First-principles data

Crystal & Space group & Case & Theory & Remark & Result & expt. \\
\hline
Mo2Co3Ag2 & R3m & on the lattice of Ti2Co3Ag2 & r2SCAN & - & magnetic moment per atom 0.75 Bohr magnetons per atom & - \\
trigonal Co2Ga2Ge & #164 & - & RPA@r2SCAN & - & formation enthalpy -0.21 eV per atom & - \\
ScCu3P2 & P-3m1 & - & r2SCAN-L & - & formation enthalpy -0.51 eV per atom & - \\
CdZnPbO4 & P2/m & - & r2SCAN & - & optical transition energy (median) 6.085 eV & - \\
LiNbO3 & R3m & - & WC & - & calculated energy gap 2.87 eV & LiNbO3 (R3c): band gap = 4.0 eV (approximate value) \\
monoclinic C6H3Cl2NO2 & #11 & at 2 GPa & SOGGA & - & electron effective mass 2.08 m_e & - \\
triclinic AuSe2Br6 & #2 & at 1 GPa & rev-vdW-DF2 & - & volume 28.8 Å³/atom & - \\
C6H3I3 & P212121 & at 3 GPa & rev-vdW-DF2 & - & harmonic average of the effective mass of holes over crystal directions 1.154 m_e & - \\
hexagonal LiS & #194 & +4.5% biaxial strain in the (0001) plane & MN15 & - & calculated energy gap 4.61 eV & - \\
tetragonal Mn2SnAl & #123 & - & MACE-MPA-0 (machine-learned potential) & without LO-TO splitting & highest-frequency Γ mode without LO–TO splitting 250 cm^-1 & - \\
orthorhombic ZrCoGe & #62 & -0.5% biaxial strain in the (001) plane & HSE06 & - & electronic DOS in a window of about ±0.4 eV centered on the Fermi energy 0.457 states/eV per atom; total energy per atom referenced to zero strain 0.743 meV atom⁻¹; average of the two in-plane principal stresses (tension taken as positive) -1.508 GPa & - \\
monoclinic Fe2CoPt8 & #12 & - & PBEsol & - & formation enthalpy -0.15 eV per atom & - \\
Ba2SnO4 & Fddd & - & SG4 & - & static dielectric constant κ 11.4 & - \\
Ge7Si & P-4m2 & +2% uniaxial strain along [100] & GFN1-xTB (tight binding) & - & volume 24.3 Å³/atom & - \\
cubic Sr2ScAuO6 & #225 & at 6 GPa & mTASK & doubtful & electron effective mass 0.45 m_e & - \\
L12 TiCo3 & Pm-3m & +0.8% uniaxial strain along [111] & SOGGA11 & - & magnetic moment per atom 0.69 Bohr magnetons per atom & - \\
tetragonal Cd2Hg2ZnTe5 & #119 & - & PBEsol & - & lattice parameter a 4.541 Å; lattice parameter c 32.08 Å; crystal density 6.675 g/cc; average nearest-neighbor distance ⟨dNN⟩ 2.765 Å & - \\
orthorhombic CdHgS2 & #33 & -0.75% biaxial strain in the (001) plane & Stillinger-Weber (force field) & - & total energy per atom referenced to zero strain 1.140 meV atom⁻¹; average of the two in-plane principal stresses (tension taken as positive) -0.979 GPa & - \\
hexagonal MoSe2 & #187 & at 1 GPa & rev-vdW-DF2 & - & volume 21.8 Å³/atom & - \\
monoclinic MoZrW2C4 & #10 & - & r2SCAN & - & volume 10.9 Å³/atom & - \\
triclinic Zr2TeSe & #2 & - & PET-OMat-S (machine-learned potential) & - & vt (polycrystal) 2.826 km/s; Debye temperature from elastic constants 331.6 K & - \\
tetragonal MgTl2Se4 & #111 & - & PBEsol & - & K0 29 GPa & - \\
rhombohedral SrPdCuZn & #160 & on the lattice of SrNiCuZn & r2SCAN & - & electronic DOS in a window of about ±0.2 eV centered on the Fermi energy 0.357 states/eV per atom; average vF 6.866 10⁵ m/s & - \\
tetragonal CaHfPb2O6 & #99 & - & SCAN & - & volume 14.6 Å³/atom & - \\
Ti2SnPtS8 & P3m1 & -2.4% biaxial strain in the (0001) plane & HSE06 & - & calculated energy gap 0.80 eV & - \\
tetragonal Sc2AuAl & #123 & - & mBEEF & - & electronic DOS in a window of about ±0.2 eV centered on the Fermi energy 0.559 states/eV per atom; average vF 4.082 10⁵ m/s & - \\
guanajuatite (Bi2Se3) & - & +0.75% biaxial strain in the (001) plane & GFN1-xTB (tight binding) & doubtful: it relaxed to a cell whose proportions differ from the given one's by over 8% & total energy per atom referenced to zero strain 0.810 meV atom⁻¹; average of the two in-plane principal stresses (tension taken as positive) 0.683 GPa & - \\
orthorhombic AuS2Cl & #20 & +0.5% uniaxial strain along [100] & DD-r2SCANH & - & optical absorption threshold at 10 per micron 2.268 eV; reflectivity at 589 nm 33.07 %; real part of the complex refractive index at 589 nm 3.703; imaginary refractive index (589 nm) 0.111; real part of the complex refractive index at 193 nm 2.215; imaginary refractive index (193 nm) 0.971 & - \\
TiCoIrAl & P4222 & - & LDA & - & magnetic moment per atom 0.17 Bohr magnetons per atom & - \\
TaS2 & R-3m & +1.2% uniaxial strain along [11-20] & rev-vdW-DF2 & - & volume 19.5 Å³/atom & unstrained TaS2 (Fmm2): volume = 35.06 Å³/atom (diffraction) \\
rhombohedral BaSrPBr & #160 & - & N12 & - & electron effective mass 0.51 m_e & - \\
BaFCl & P4/nmm & - & WC & - & harmonic average of the effective mass of holes over crystal directions 1.494 m_e & - \\